Calculated properties

[r2SCAN meta-GGA] Ba6Rh2Au in P-31m: calculated E_g = 0.0 eV
[r2SCAN meta-GGA] orthorhombic TaNiSi in Pnma: calculated E_g = 0.0 eV
[HSE06 hybrid DFT] InNbO4 in P2/c: calculated E_g = 4.9 eV
[r2SCAN meta-GGA] monoclinic Zn3Ta2O8 in C2/c: calculated E_g = 4.3 eV; vs experimental value: band gap 4.5 eV (powder, UV-Vis diffuse reflectance)
[r2SCAN meta-GGA] Y3ZrPd12 in P4/mmm: calculated E_g = 0.0 eV
[HSE06 hybrid DFT] Sn5Se4 in P21/c: calculated E_g = 0.3 eV
[r2SCAN+rVV10] Na2ZnSiO4 in Pc: calculated E_g = 3.9 eV
[HSE06 hybrid DFT] orthorhombic BaAg2GeS4 in I222: calculated E_g = 1.6 eV; vs experimental value: BaAg2GeS4 (I-42m): optical gap 2.02 eV (at room temperature, by diffuse reflectance, on a polycrystalline sample)
[HSE06 hybrid DFT] orthorhombic Sr2Sn in Pnma: calculated E_g = 0.6 eV
[DD-r2SCANH with spin-orbit coupling] Al2GeTe in I-42d: calculated E_g = 1.6 eV
[r2SCAN meta-GGA] orthorhombic TbV2Fe10 in Immm (remark: 4f levels left out): calculated E_g = 0.0 eV
[HSE06 hybrid DFT] 2H-WTe2: calculated E_g = 1.2 eV; vs experimental value: WTe2 (6-layer polytype, Pmn21): band gap 0.03 eV (film, doped, 2 layers, 10 K, ARPES)